In4N3As (Pmm2) / GGA-PBEsol (remark: doubtful: the k-mesh, or the interpolation on it, may be too coarse) / electronic density of states near the Fermi level (within about 0.2 eV) 0.113 states/eV per atom
AlInO3 (R3m) / PBE+D3(BJ) (remark: doubtful) / harmonic mean of the directional hole effective masses 2.463 m0
Zn4GeSi3N8 (P-4) / PET-OMAD-S (machine-learned potential) (remark: without LO-TO splitting) / highest-frequency Γ mode without LO–TO splitting 910 1/cm
tetragonal barium titanate (P4mm), +2.4% (100) biaxial strain / rigid-ion Morse (force field) (remark: doubtful) / atomic volume 13.1 Å³/atom [experiment: unstrained BaTiO3 (P4mm): volume 12.81 Å³/atom (298 K, diffraction)]
B2NSb (P-6m2) / PBE0 / theoretical energy band gap 0.00 eV
V2MgF10 (C2/m) / r²SCAN / maximum local spin moment 0.960 μ_B
TiGa3In2Sb6 (Pmm2) / GGA-PBEsol / electronic density of states near the Fermi level (within about 0.4 eV) 0.312 states/eV per atom / spin polarisation near the Fermi level 60.15 % / maximum local spin moment 0.705 μ_B
Al2BiLaO6 (P4/mmm) / MACE-MPA-0 (machine-learned potential) / B_0 197 GPa
TbYNi4 (F-43m), +1% biaxial strain in the (001) plane / PET-OMat-S (machine-learned potential) / E_strain 1.438 meV/atom / ⟨σ_∥⟩ (tension positive) 1.468 GPa
2H delafossite copper indium oxide / PBE+D3(BJ) / lowest q = 0 optical phonon frequency ν_opt (minus sign if imaginary) 28.39 1/cm
RuBiO3 (R3m), constrained to the BiAlO3 lattice / GGA-PBE (remark: doubtful) / magnetic moment per atom 0.07 μB/atom
Cd4AgRh (I4/mmm) / MACE-MPA-0 (machine-learned potential) / lowest q = 0 optical phonon frequency ν_opt (minus sign if imaginary) 35.51 1/cm
NiRuGe4 (R-3m), under biaxial strain of +2% in the (10-10) plane, other dimensions fixed / GGA-PBEsol / electronic density of states near the Fermi level (within about 0.2 eV) 0.515 states/eV per atom / E_strain 10.36 meV/atom / ⟨σ_∥⟩ (tension positive) 5.301 GPa
GaIn3Se3S (P3m1), shear strain of +2.25% between the [1-100] and [0001] directions / HSE / theoretical energy band gap 1.33 eV
NbZr3C4 (R-3m), -2% (0001) biaxial strain / r²SCAN / lattice constant a 3.221 Å / lattice parameter c 32.62 Å / ρ 7.050 g cm⁻³ / average nearest-neighbor distance 2.288 Å / shortest C nearest-neighbour distance 2.251 Å / d_max from C to its first coordination shell 2.335 Å
NbZrMoHfO8 (P2) / GGA-PBEsol / ⟨d_NN⟩ (Nb site, 6-fold coordination) 2.002 Å
4H-zinc sulfide (P63mc), +0.5% (0001) biaxial strain / PET-OMat-S+D3(BJ) (machine-learned potential) / atomic volume 19.6 Å³/atom [experiment: unstrained ZnS (4-layer polytype, P63mc): volume 19.81 Å³/atom (diffraction)]
In4SeS3 (P3m1) / r²SCAN+D3(BJ) / theoretical direct gap E_g,dir 1.060 eV
PbAl2SrO6 (P4/mmm), pressure: 2 GPa / r²SCAN / atomic volume 10.6 Å³/atom
Fe7Si4 (P-6m2) / AM05 (remark: doubtful: it includes the strain energy of another functional's geometry) / E_f -0.35 eV/atom
NbHfO4 (P-4m2), pressure: 5 GPa / GGA-PBEsol / relative volume variation -2.278 %
Pt2MoTaSe8 (P-6m2), ε_[1-100] = -1.6%, uniaxial / r²SCAN+rVV10 / electronic density of states near the Fermi level (within about 0.4 eV) 0.507 states/eV per atom / E_strain 2.107 meV/atom / uniaxial normal stress (compression negative) -1.898 GPa
NiRbF4 (Pmmn) / PBE+U / atomic volume 15.2 Å³/atom
MoHfN2 (P-6m2) / GGA-PBEsol / atomic volume 12.3 Å³/atom